Q: What does r2SCAN give for tellurium dioxide in C2 (+3% biaxial strain in the (100) plane) (remark: doubtful: two programs disagree under PBEsol)?
A: The unit cell dimension a is 7.460 Å and the shortest Te nearest-neighbour distance is 1.849 Å.

As measured, unstrained Mg2SiO4 (forsterite, Pnma) has a band gap of 7.8 eV.
Q: What does HSE06 give for γ-magnesium orthosilicate (-1.2% biaxial strain in the (001) plane)?
A: The theoretical bandgap energy is 7.1 eV.

Q: What does rigid-ion Morse (force field) give for Ruddlesden-Popper barium orthostannate in I4/mmm (-1% uniaxial strain along [001])?
A: The strain energy is 0.809 meV atom⁻¹ and the tension-positive uniaxial stress is -1.614 GPa.

Task: estimate the RS-DDH result for Si₃GeC₆ in Cm (+1.5% biaxial strain in the (100) plane, other dimensions held).
Answer: theoretical direct gap E_g,dir 1.746 eV

Task: estimate the HSEsol result for Ta2Ti2GeSi in P4mm.
Answer: DOS within ~0.2 eV of E_F 0.405 states/eV per atom

Q: What does SCAN+rVV10 give for V₄GaGe in P4/mmm?
A: The theoretical bandgap energy is 0.0 eV.

Task: estimate the r2SCAN result for Pt₃S in Cmcm.
Answer: formation enthalpy 0.0 eV/atom

Q: What does r2SCAN give for HfNb₂WN₄ in Pmm2?
A: The DOS within ~0.2 eV of E_F is 0.175 states/eV per atom.

Measurements on AgMgSb (I-4c2) find a volume of 22.27 Å³/atom (diffraction).
Q: What does r2SCAN give for β-AgMgSb in P4/nmm?
A: The volume is 23 Å^3/atom.

Q: What does PBEsol give for ZrTi2CuGa2 in I4/mmm?
A: The K_0 is 128 GPa.

Task: estimate the SCAN+rVV10 result for Ga₂Al₂AsSb₃ in P3m1.
Answer: DOS within ~0.2 eV of E_F 0.031 states/eV per atom

Task: estimate the LAK result for La₃AuAl₃Si₂ in P6̄2m.
Answer: formation enthalpy -0.6 eV/atom

Task: estimate the PBEsol result for ScInAl₂N₄ in P2/m (remark: doubtful).
Answer: average electron effective mass 0.55 m0

Task: estimate the PET-MAD-S 1.6+D3(BJ) (machine-learned potential) result for Ag3TaSe4 in P-43m.
Answer: volume 29 Å^3/atom

Q: What does r2SCAN give for CaWO4 in I41/a (+1% uniaxial strain along [001])?
A: The mean lateral strain ε_lat is -0.210 %.

Task: estimate the r2SCAN result for Au₂C in P6₃/mmc.
Answer: formation enthalpy 1.4 eV/atom